## VRu₃Si₂ (No. 123)
DFT (r2SCAN) results
V 3d contribution to N(E_F) in states per eV per V atom: 1.15
Ru 4d contribution to N(E_F) in states per eV per Ru atom: 0.21
Si 3p contribution to N(E_F) in states per eV per Si atom: 0.071

## Ta4Rh5Ir (P-1)
DFT (r2SCAN) results
average Bader volume of Ta: 13.1 Å^3
average Bader volume of Rh: 16.4 Å^3
average Bader volume of Ir: 18.7 Å^3

## BiAuO₂ (No. 194)
DFT (r2SCAN) results
ab-plane effective electron mass: 0.47 m_e
c-axis electron effective mass: 0.45 m_e

## K₂CoPt₂O₆ (No. 12)
hybrid DFT (HSE06) results
calculated E_g^dir: 3.28 eV
calculated energy gap including spin-orbit interaction: 3.14 eV

## WPt2Cu (P4/mmm)
DFT (r2SCAN) results
shear elastic modulus: 112 GPa
modulus of elasticity: 291 GPa
ν: 0.31
density: 18.4 g/cm³
bulk modulus of elasticity: 249 GPa
universal anisotropy factor A_U: 0.64

## Ni₂Pd₄Zn (No. 12)
DFT (r2SCAN) results
magnetization M: 0.3 μB per atom

## Ba₅Tm₈Zn₄O₂₁ (No. 87)
DFT (r2SCAN) results
Ba 5p electron count per atom (filled states): 5.9
occupied Ba 5p band center relative to the valence band maximum: -11.07 eV
Tm 5d electron count per atom (filled states): 1.3
occupied Tm 5d band center relative to the valence band maximum: -2.84 eV
Zn 3d electron count per atom (filled states): 9.9
occupied Zn 3d band center relative to the valence band maximum: -4.94 eV

## Sc₅Sn₂Si₂ (No. 64)
DFT (r2SCAN) results
formation energy: -0.8 eV atom⁻¹

## Mg₂PtZn (No. 63)
DFT (r2SCAN) results
elastic stiffness constant C11: 132 GPa
elastic stiffness constant C12: 54.9 GPa
elastic stiffness constant C13: 44.2 GPa
elastic stiffness constant C22: 162 GPa
elastic stiffness constant C23: 57.4 GPa
elastic stiffness constant C33: 156 GPa

## La₂MnAlS₆ (No. 14)
r2SCAN shifted to the HSE06 gap results
refractive index at 589 nm for light polarized at 46° to a: 2.87
principal refractive index at 589 nm (21° from b): 2.84
refractive index (589 nm, 8° from c): 3.13

## Ni₂₃B₆ (No. 225)
DFT (r2SCAN) results
V/N: 10 Å³ per atom
lab value: volume = 10.74 Å³/atom (diffraction)

## HgP15 (P-1)
r2SCAN+rVV10 results
ΔE_hull: 36 meV per atom
cohesive energy per atom: 3.34 eV atom⁻¹
density: 3.30 g/cm³
formation energy E_f calculated with spin–orbit coupling (SOC): 0.037 eV atom⁻¹

## Ag2CdP2S6 (C2/c)
r2SCAN+rVV10 results
m_dh*: 2.3 m_e
effective density of states at the valence band edge at room temperature: 8.7e+19 cm^-3
VB1–VB2 splitting: 0.00 eV

## CaLaAsTe (No. 160)
r2SCAN+rVV10 results
EFG tensor eigenvalue V_zz for Ca: 0.013 ×10²¹ V/m²
η_Q(Ca): 0.00
Ca quadrupolar coupling constant C_Q (absolute value): 0.012 MHz
position of the highest-frequency peak in the calcium NQR spectrum: 0.003 MHz
EFG tensor eigenvalue V_zz for La: 1.98 ×10²¹ V/m²
η_Q(La): 0.00

## ScSI (Pmmn)
DFT (r2SCAN) results
r2SCAN gap without SOC: 2.00 eV

## Pt₂CuB (No. 63)
DFT (r2SCAN) results
volume-normalized absorption cross section of a small nanosphere in water (400–700 nm): 14 μm²/μm³
volume-normalized absorption cross section of a small nanosphere in water (700–1350 nm): 5.5 μm²/μm³

## Mg₄Ni₃Pd (No. 166)
DFT (r2SCAN) results
Ni 3d electron count per atom (filled states): 9.1
occupied Ni 3d band centre relative to E_F: -1.64 eV
Pd 4d electron count per atom (filled states): 9.6
occupied Pd 4d band centre relative to E_F: -3.55 eV

## Sc₂Hf₂Sn₂C (No. 139)
DFT (r2SCAN) results
calculated energy gap including spin-orbit interaction: 0.00 eV

## Cu₅SiSb (No. 123)
DFT (r2SCAN) results
elastic stiffness constant C11: 204 GPa
elastic stiffness constant C12: 67.8 GPa
elastic stiffness constant C13: 99.1 GPa
elastic stiffness constant C33: 178 GPa
elastic stiffness constant C44: 54.7 GPa
elastic stiffness constant C66: 24.0 GPa

## Ca₃ScSn₁₂ (No. 123)
DFT (r2SCAN) results
L*: 92
CIELAB a*: -1
CIE b*: 3
metric chroma C*_ab: 3

## LaAlGe (P63/mmc)
DFT (r2SCAN) results
real part of the dielectric function at 633 nm: -2.2
ε_2 at 633 nm: 12

## Na₃NpV₂S₆ (No. 12)
DFT (r2SCAN) results
average Bader volume of Na: 9.0 Å^3
average Bader volume of Np: 18.7 Å^3
average Bader volume of V: 10.7 Å^3
average Bader volume of S: 28.4 Å^3

## Li₂Pd₃Al (No. 164)
DFT (r2SCAN) results
average imaginary part of the interband relative permittivity (800–2500 nm): 44

## Tl₃Sc₂PuSe₆ (No. 12)
r2SCAN+rVV10 results
V/N: 27 Å³ per atom